r²SCAN predicts that Sn2PbZrO6 (Fm-3m) (remark: doubtful: it includes the strain energy of another functional's geometry) has a heat of formation of -1.7 eV/atom.
r²SCAN+rVV10 gives SnMoSe4 (P2/m) a heat of formation of -0.4 eV/atom.
PET-MAD-S 1.6+D3(BJ) (machine-learned potential) predicts that Rb2Au2I3Cl3 (Fmm2, orthorhombic) has a heat of formation of -1.1 eV/atom.
PBE+U predicts that AgVAs2O7 (P-1, triclinic) has a heat of formation of -1.7 eV/atom.
GGA-PBE predicts that Sc4GeAlC2 (P-6m2, hexagonal) has a heat of formation of -0.6 eV/atom.
GGA-PBE gives HgZnSSe (R3m) a heat of formation of -0.4 eV/atom.
MACE-MPA-0 (machine-learned potential) gives CuAu-ordered InGaP2 (P-4m2) a heat of formation of -0.3 eV/atom.
GGA-PBEsol predicts that L11 PtCo (R-3m, rhombohedral) (remark: not the ground state; doubtful: it includes the strain energy of another functional's geometry) has a heat of formation of 0.1 eV/atom. Experimentally, PtCo (P4/mmm) has a formation enthalpy of -25 kJ/mol (thermochemical compilation).
GGA-PBEsol gives chalcopyrite zinc tin arsenide (I-42d, tetragonal) (remark: doubtful: it includes the strain energy of another functional's geometry) a heat of formation of -0.1 eV/atom. When ZnSnAs2 (I-42d) is measured, the formation enthalpy is -58.6 kJ/mol.
GGA-PBEsol gives Rb4ZrPtBr12 (P-3m1, trigonal) a heat of formation of -1.5 eV/atom.
GGA-PBE predicts that tetragonal NaTaO3 (P4/mbm) has a heat of formation of -2.6 eV/atom. In the lab, NaTaO3 (orthorhombic perovskite, Pnma) shows a formation enthalpy of -1378 kJ/mol (powder, 298 K, oxide melt solution calorimetry with thermochemical cycle).
LDA gives Al4SbAs3 (Amm2, orthorhombic) a heat of formation of -0.4 eV/atom.
GGA-PBEsol gives ZnAu2Sb2 (I4/mmm, tetragonal) a heat of formation of 0.2 eV/atom.
LDA predicts that Hf2SiGeO8 (P2/m, monoclinic) (remark: doubtful: it includes the strain energy of another functional's geometry) has a heat of formation of -3.1 eV/atom.
GGA-PBEsol predicts that BaNi2PbSi (I4mm) (remark: doubtful: it includes the strain energy of another functional's geometry) has a heat of formation of -0.3 eV/atom.
GGA-PBE gives A15 niobium-germanium (remark: doubtful: it includes the strain energy of another functional's geometry) a heat of formation of -0.3 eV/atom.